crystal  symmetry  system  experiment  method  average volume per atom [A^3/atom]
GeSi5  P2/c  +1% biaxial strain in the (001) plane  -  MS2  20.7
barium tin bromide (Ba4SnBr10)  I4/m  -  -  DFT-PBEsol  35.3
Zn3Bi2S2Cl8  C2/m  -  -  rev-vdW-DF2  24.0
C10H6Cl2N2S2  P-1  at 2 GPa  C10H6Cl2N2S2 (P-1) at ambient pressure: volume = 12.72 Å³/atom (153 K, diffraction)  r2SCAN+D3(BJ)-ATM  11.1
LaRh2O6  P-31m  +2.4% biaxial strain in the (10-10) plane  -  DFT-PBEsol  13.5
La4Ni6Au2SiGe7  I-42m  -  -  PET-OMAD-S (machine-learned potential)  17.3
La2AsSe  P4/mmm  -  -  BEEF-vdW  29.4
Ir8Te5S7  P1  -2.4% biaxial strain in the (001) plane  -  DFT-r2SCAN  18.2
GeCoSi  Pnma  -  -  DFT-PBEsol  13.3
Sn2MoSe2Te4  P3m1  -  -  rVV10  29.1
AsNS2Cl6  Immm  -  -  PET-OMAD-S+D3(BJ) (machine-learned potential)  22.1
Sn2S3Te  P3m1  +1.5% uniaxial strain along [1-100]  -  rev-vdW-DF2  25.3
In8P3Sb5  P3m1  -  -  PET-OMAD-S (machine-learned potential)  30.9
NaCaAs  F-43m  -  -  PBEsol+D3  26.6
Nb2SC MAX phase  -  -  -  PET-MAD-S 1.6 (machine-learned potential)  14.0
InSbO2  R-3m  -  -  AM05  16.0
lead strontium titanium oxide (PbSrTi2O6)  P4/mmm  at 2 GPa  -  DFT-PBEsol  11.8
rubidium dibromoiodide  R-3m  +1.2% uniaxial strain along [0001]  -  CHGNet 0.3.0+D3(BJ) (machine-learned potential)  51.5
Mg-Zn-Al compound Mg2ZnAl  Pm  -  -  DFT-r2SCAN  18.5
C16H12N2O8PtS4  P-1  at 2 GPa  C16H12N2O8PtS4 (P-1) at ambient pressure: volume = 11.49 Å³/atom (173 K, diffraction)  rVV10  10.3
GaAlPAs  Pmm2  -  -  DFT (LDA)  21.2
Zr2CrAg  P4/mmm  -  -  DFT-r2SCAN  18.6
Hf-Ru-Al compound Hf3Ru4Al  R-3m  -  -  DFT-PBEsol  15.7
Ba5Sr3Ca2Zn2  Imm2  -  -  DFT-r2SCAN  48.3
NiGe2  I4/mmm  -  -  DFT-PBEsol  14.6
Y-Al compound Y2Al3  Cmcm  -  -  DFT-HSE06  22.3
Zn8Se5STe2  F222  -  -  DFT-PBEsol  19.2
VSnS3Se  Ima2  -2% biaxial strain in the (001) plane  -  DFT-PBEsol  21.0
Li4Nb4SO7  Cm  +2.25% biaxial strain in the (001) plane  -  CHGNet 0.3.0 (machine-learned potential)  11.2
Sr2FeAsO6  I4/m  spins alternating (101) planes  -  DFT-PBEsol  11.4
PdS2Br6  P-1  at 2 GPa  -  rev-vdW-DF2  25.5
Mo-Ru-Al compound MoRuAl  P-6m2  -  -  OFR2  14.4